First-principles data

| Crystal | Symmetry | Case | experiment | Method | Result |
|---|---|---|---|---|---|
| BaCu$_2$Mn$_2$S$_4$ | P2/m, No. 10 | - | - | r²SCAN | calculated band gap 1.66 eV |
| NaIO4 | P2/c | - | - | r²SCAN | total magnetic moment per atom 0.00 μB/atom |
| NaCrF$_4$ | P2$_1$/c, No. 14 | - | - | r²SCAN+U | ρ 3.36 g/cm3; signed distance to the hull of all other phases (positive above) 10 meV/atom |
| rubidium potassium aluminum oxide RbK2AlO3 | C2/m, #12 | - | - | r²SCAN | formation energy -2.14 eV per atom |
| NaZnP | P4/nmm, No. 129 | - | - | HSEsol | total magnetic moment per atom 0.00 μB/atom |
| Lu$_7$Te$_8$I$_5$ | Cm, No. 8 | - | - | HSE06 | calculated E$_g$ (direct) 1.77 eV |
| BaPb$_2$(CO$_3$)$_2$F$_2$ | R$\bar{3}$m, No. 166 | - | volume = 14.03 Å³/atom (293 K, diffraction) | r²SCAN+rVV10 | volume per atom 13.6 A^3/atom |
| hexagonal barium zirconium selenide | P6$_3$/mmc, No. 194 | - | - | r²SCAN | calculated band gap 0.00 eV |
| KBaBiHfO$_6$ | F$\bar{4}$3m, No. 216 | - | - | r²SCAN | total magnetic moment per atom 0.00 μB/atom |
| Li2CaBeF6 | F222 | - | - | r²SCAN0 | calculated band gap 10.90 eV |
| ZrRhBi | F-43m | gap: HSE06, wavelength: 589, thickness: 500 | - | HSE06, changed by as much as spin-orbit coupling changes PBE's | calculated fundamental gap including spin–orbit effects 1.28 eV |
| Eu$_2$IF$_3$ | P$\bar{3}$m1, No. 164 | - | - | r²SCAN | calculated E$_g$ (direct) 1.63 eV |
| Lu$_2$MnO$_2$I$_4$ | P$\bar{4}$m2, No. 115 | - | - | r²SCAN+rVV10 | volume per atom 26.9 A^3/atom |
| CsK$_2$As$_7$ | Cc, No. 9 | - | - | HSE06 | calculated E$_g$ (direct) 2.31 eV |
| CeNpO$_4$ | Fd$\bar{3}$m, No. 227 | - | - | r²SCAN+U | volume per atom 13.3 A^3/atom |
| NbFe$_4$Al$_5$ | Amm2, No. 38 | - | - | GGA-PBEsol | volume per atom 12.6 A^3/atom |